Within GGA-PBE, BaZnOSe (#6) (-3% biaxial strain in the (001) plane) is found to have a volume of 22.5 Å³ per atom. CdZnSn₂O₆ (#146) (R3 order with 100% unlike pairs) was studied in MACE-MPA-0 (machine-learned potential), where its volume equals 12.3 Å³ per atom. Within PBE+U, Mn₂Ti₄O₉F₂ (#12) is found to have a volume of 12.5 Å³ per atom. Within PET-OMat-S (machine-learned potential), CdPbTe₂ (#160) is found to have a volume of 42.1 Å³ per atom. In experiments on ZrAg (P4/nmm), the volume is 19.85 Å³/atom (diffraction). ZrAg (#166) was studied in PET-MAD-S 1.6 (machine-learned potential), where its volume equals 20.4 Å³ per atom. Within GGA-PBE, Pt₂AgCu₅ (#65) is found to have a volume of 13.7 Å³ per atom. SrCaZr2O6 (P4mm) was studied in MACE-MPA-0+D3(BJ) (machine-learned potential), where its volume equals 14.6 Å³ per atom. Within GGA-PBEsol, Al2PN (P-4m2) is found to have a volume of 14.8 Å³ per atom. Within r²SCAN, Ti5VO10 (Amm2) is found to have a volume of 11.5 Å³ per atom. In6PNAs4 (Pmm2) (+1.2% biaxial strain in the (001) plane) was studied in GGA-PBEsol, where its volume equals 25.4 Å³ per atom. Within PBE+D3(BJ), TaMo₃S₇Te (#8) (-1% biaxial strain in the (100) plane) is found to have a volume of 18.1 Å³ per atom. Within PET-OMAD-S (machine-learned potential), Mg₅S₄Se (#160) is found to have a volume of 23.2 Å³ per atom. TaWO₅ (#38) was studied in vdW-DF, where its volume equals 14.1 Å³ per atom. Within r²SCAN, ZrVN₂ (#123) (remark: doubtful) is found to have a volume of 10.9 Å³ per atom. MgLuIn3Tl3 (P-4m2) (+0.5% biaxial strain in the (001) plane) was studied in PET-OMat-S (machine-learned potential), where its volume equals 26.3 Å³ per atom. NiPt (R-3m) (+1% biaxial strain in the (0001) plane) was studied in MEAM (force field), where its volume equals 13.3 Å³ per atom.